{"formula": "Bi2Hg3S2Cl8", "sg": "C2/m", "xc": "PBE0@PBE", "computed band gap [eV]": 4.7, "experimental value": "band gap 3.26 eV (optical measurement)"}
{"formula": "Mn2GeSe4", "sg": "I-42m", "case": "uniaxial [001] strain of -1.6%", "xc": "HSE12s", "computed band gap [eV]": 2.1}
{"formula": "LuYLi2S4", "sg": "I-4m2", "xc": "r2SCAN meta-GGA", "computed band gap [eV]": 2.4}
{"formula": "FeCo4Pt6Cu", "sg": "Pmm2", "xc": "HSE06 hybrid DFT", "remark": "doubtful: the cell isn't fully relaxed", "computed band gap [eV]": 0.0}
{"formula": "Cu2SrSiS4", "sg": "P-42c", "xc": "HSEsol", "computed band gap [eV]": 1.9, "experimental value": "Cu2SrSiS4 (trigonal): band gap 3.04 eV"}
{"formula": "Ti2SnSe6", "sg": "P-31m", "case": "at 0.5 GPa", "xc": "DFT-LDA", "computed band gap [eV]": 0.0}
{"formula": "ScHfIrCo", "sg": "F-43m", "case": "+2% biaxial strain in the (110) plane, other dimensions held", "xc": "MS-PBEl", "computed band gap [eV]": 0.0}
{"formula": "Pb4SiC5", "sg": "R3m", "xc": "r2SCAN+rVV10", "computed band gap [eV]": 0.0}
{"formula": "ordered Cd0.5Zn0.5Te", "sg": "R3m", "case": "(0001)-plane biaxial strain: -3%, cell clamped out of plane", "xc": "GGA-PBEsol", "computed band gap [eV]": 0.9}
{"formula": "SnPbSe2", "sg": "Amm2", "xc": "HSE06 hybrid DFT", "computed band gap [eV]": 0.8}
{"formula": "BiCaF6", "sg": "P3", "xc": "WC", "computed band gap [eV]": 0.0}
{"formula": "Cd3BeTe4", "sg": "R3m", "xc": "r2SCAN meta-GGA", "computed band gap [eV]": 1.5}
{"formula": "Cs2NaInCl6", "sg": "Fm-3m", "xc": "PBEsol+U+D3(BJ)", "computed band gap [eV]": 3.2, "experimental value": "optical gap 4.9 eV (powder, UV-vis absorption)"}
{"formula": "InN", "sg": "R3m", "xc": "HSE06 hybrid DFT", "computed band gap [eV]": 0.5, "experimental value": "InN (P63mc): band gap 0.7 eV (300 K, direct)"}
{"formula": "YbTlBr3", "sg": "Pm-3m", "xc": "r2SCAN+SOC", "remark": "4f levels left out", "computed band gap [eV]": 3.4}
{"formula": "VKCl6", "sg": "F-43m", "case": "uniaxial [111] strain of +1%", "xc": "HSE06 hybrid DFT", "computed band gap [eV]": 2.0}